Computed values

KLi$_{2}$Cu$_{3}$P$_{2}$ [R-3m] / DFT (r2SCAN) / V/N: 17.5 Å^3/atom
ordered AlAs$_{0.5}$Sb$_{0.5}$ [I-42d], (001) biaxial strain, ε = +1.2% / PET-MAD-S 1.6 (machine-learned potential) / V/N: 26.4 Å^3/atom
TlCdRhCl$_{6}$ [P312], (10-10) biaxial strain, ε = -0.5% / hybrid DFT (HSE06) / V/N: 29.1 Å^3/atom
Mo3Ru [P4/mmm] / PET-OMat-S (machine-learned potential) / V/N: 15.4 Å^3/atom
Ga$_{2}$Te$_{3}$ [R-3m] / r²SCAN+rVV10 / V/N: 26.6 Å^3/atom
TiNb$_{4}$ [R-3m] / BLYP / V/N: 18.6 Å^3/atom
Ru4Zr3Ge [Im-3m] / DFT (r2SCAN) / V/N: 16.2 Å^3/atom
Ni$_{3}$In$_{2}$Ge [P6/mmm], (11-20) biaxial strain, ε = -2.4% / DFT (PBEsol) / V/N: 15.5 Å^3/atom
TaIr [P4/mmm], +1.5% uniaxial strain along [100] / DFT (r2SCAN) / V/N: 15.9 Å^3/atom [measured: unstrained TaIr (Pmma): volume 15.47 Å³/atom (diffraction)]
V$_{2}$Se [P4/nmm] / HSE06+D3(BJ) / V/N: 14.1 Å^3/atom
Ga$_{2}$AlBP$_{4}$ [P3m1], (10-10) biaxial strain, ε = +1.5% / DFT (r2SCAN) / V/N: 18.6 Å^3/atom
NaLiSe [F-43m] / r²SCAN+D3(BJ) / V/N: 21.8 Å^3/atom
Sc$_{2}$Zr$_{2}$CoNiZn$_{2}$ [I4mm], 8 GPa / DFT (PBEsol) / V/N: 15.6 Å^3/atom
SnPb$_{3}$F$_{4}$Br$_{4}$ [Cm] / rVV10 / V/N: 26.9 Å^3/atom
Ta$_{4}$SiC$_{2}$As [P-6m2] / hybrid DFT (HSE06) / V/N: 13.9 Å^3/atom
ZrTa$_{2}$W [P4/mmm] / DFT (PBEsol) / V/N: 18.1 Å^3/atom
Mn$_{2}$CoGa [F-43m] / mBEEF / V/N: 12.7 Å^3/atom
RuCd$_{2}$ [P4/mmm] / hybrid DFT (HSE06) / V/N: 21.3 Å^3/atom
cubic AlPt$_{3}$ / PET-OMat-S (machine-learned potential) / V/N: 15.0 Å^3/atom
Sn$_{2}$Pb$_{3}$SeTe$_{4}$ [R3m] / rVV10 / V/N: 33.9 Å^3/atom
Pt$_{2}$NiAl [P4/mmm] / optB86b-vdW / V/N: 13.6 Å^3/atom
K$_{2}$GeH$_{6}$ [Fm-3m] / DFT (LDA) / V/N: 12.1 Å^3/atom
LiSmS$_{2}$ [R-3m] / DFT (PBEsol) / V/N: 20.4 Å^3/atom
VCo$_{3}$Se$_{4}$ [P-43m] / DFT (r2SCAN) / V/N: 18.6 Å^3/atom